First-principles data

DFT-PBE gives L10 iron palladium (P4/mmm) (under 10 GPa pressure) (remark: without LO-TO splitting) a highest zone-center phonon of 272 cm-1.
DFT-PBEsol predicts that MgSr (Pm-3m) (under 4 GPa pressure) (remark: without LO-TO splitting) has a highest zone-center phonon of 207 cm-1.
PET-OMat-S (machine-learned potential) gives ScInO3 (P63/mmc) (remark: without LO-TO splitting) a highest zone-center phonon of 620 cm-1.
SevenNet-l3i5 (machine-learned potential) gives WC-type VN (P-6m2) (+2% uniaxial strain along [1-100]) (remark: without LO-TO splitting) a highest zone-center phonon of 467 cm-1.
DFT (LDA) predicts that orthorhombic silicon disulfide (Ibam) (remark: doubtful: it relaxed to a cell whose proportions differ from the given one's by over 8%; without LO-TO splitting) has a highest zone-center phonon of 619 cm-1. Measurements on SiS2 (Ibam) find a highest zone-centre phonon of 630 cm⁻¹ (bulk chain structure of edge-sharing tetrahedra, Raman).
DFT-PBEsol predicts that BST50 (BaSrTi2O6) (P4/mmm) ((100) biaxial strain, ε = +2.4%) (remark: without LO-TO splitting) has a highest zone-center phonon of 646 cm-1.
DFT-PBE gives Zn2CdS3 (P3m1) ((0001) biaxial strain, ε = +1.2%) (remark: without LO-TO splitting) a highest zone-center phonon of 320 cm-1.
MACE-MPA-0 (machine-learned potential) predicts that SiSn (R-3m) (remark: without LO-TO splitting) has a highest zone-center phonon of 355 cm-1.
DFT-PBE gives Cd4S3Se (R3m) (remark: without LO-TO splitting) a highest zone-center phonon of 279 cm-1.
DFT-r2SCAN predicts that In4P2AsSb (R3m) (remark: without LO-TO splitting) has a highest zone-center phonon of 319 cm-1.
PET-MAD-S 1.6 (machine-learned potential) gives GaAgSeTe (P3m1) (remark: without LO-TO splitting) a highest zone-center phonon of 277 cm-1.
DFT-r2SCAN predicts that PbFCl-type yttrium oxychloride (+3.38% [001]/[100] shear strain) (remark: without LO-TO splitting) has a highest zone-center phonon of 525 cm-1.